{"formula": "MgCa2TeO6", "sg": "Fm-3m", "xc": "SevenNet-l3i5 (machine-learned potential)", "bulk modulus K [GPa]": 128}
{"formula": "tetragonal Mo1 S4 Sn1", "sg": "P-4m2, #115", "xc": "DFT-LDA", "remark": "without LO-TO splitting", "highest Γ-point phonon frequency [1/cm]": 354}
{"formula": "tetragonal perovskite potassium metaniobate", "case": "+2.4% [100] uniaxial strain, lateral dimensions fixed", "xc": "CHGNet 0.3.0+D3(BJ) (machine-learned potential)", "E_strain [meV/atom]": 7.002, "uniaxial stress (tension positive) [GPa]": 6.961}
{"formula": "trigonal Hf2 Mo1 N3", "sg": "P-3m1, #164", "xc": "GGA-PBEsol", "average DOS within approximately ±0.2 eV of the Fermi level [states/eV per atom]": 0.436}
{"formula": "SrPbTiSnO6", "sg": "P4mm", "case": "on the lattice of BaSrTiSnO6", "xc": "GGA-PBE", "remark": "doubtful", "m_e* [m_0]": 0.75}
{"formula": "tetragonal Al1 Cu1 Ti2", "sg": "P4mm, #99", "xc": "GGA-PBEsol", "calculated electronic band gap [eV]": 0.00}
{"formula": "rhombohedral I1 P1 Zn2", "sg": "R3m, #160", "xc": "GGA-PBEsol", "directionally averaged hole effective mass (harmonic mean) [m_0]": 0.229, "VRH shear modulus G [GPa]": 13.27, "Young's modulus E in the Hill approximation [GPa]": 34.98, "second-order elastic constant C11 [GPa]": 99.12, "second-order elastic constant C12 [GPa]": 38.50}
{"formula": "rock-salt RbBr", "sg": "Fm-3m", "case": "-1.5% biaxial strain in the (110) plane", "xc": "GGA-PBEsol", "lowest zone-center optical phonon frequency (negative if imaginary) [1/cm]": 86.90, "average high-frequency dielectric constant": 2.630, "zero-frequency electronic refractive index (directional average)": 1.622, "measured": "unstrained RbBr (Fm-3m): refractive index 1.553 (powder, at 589 nm, grain immersion in white light); unstrained RbBr (NaCl structure, Fm-3m): electronic permittivity 2.33 (square of refractive index)"}
{"formula": "tetragonal Br2 H2 K2 Zn1", "sg": "P4/mmm, #123", "xc": "HSE03", "calculated electronic band gap [eV]": 1.67}
{"formula": "tetragonal ordered Sn0.25Ge0.75", "sg": "P-4m2, #115", "xc": "PBEsol+SOC", "formation energy [eV atom⁻¹]": 0.04}
{"formula": "rhombohedral ordered NaTa0.5Nb0.5O3", "sg": "R3, #146", "case": "biaxial ε_∥ = -1%, (0001) plane", "xc": "GGA-PBE", "calculated smallest direct gap [eV]": 2.717}
{"formula": "NiAuCu2Sn4", "sg": "P3m1", "xc": "SevenNet-l3i5 (machine-learned potential)", "VRH shear modulus G [GPa]": 19.80, "Young's modulus E in the Hill approximation [GPa]": 55.00, "second-order elastic constant C11 [GPa]": 102.6, "second-order elastic constant C12 [GPa]": 76.71, "second-order elastic constant C13 [GPa]": 65.26, "second-order elastic constant C33 [GPa]": 122.7}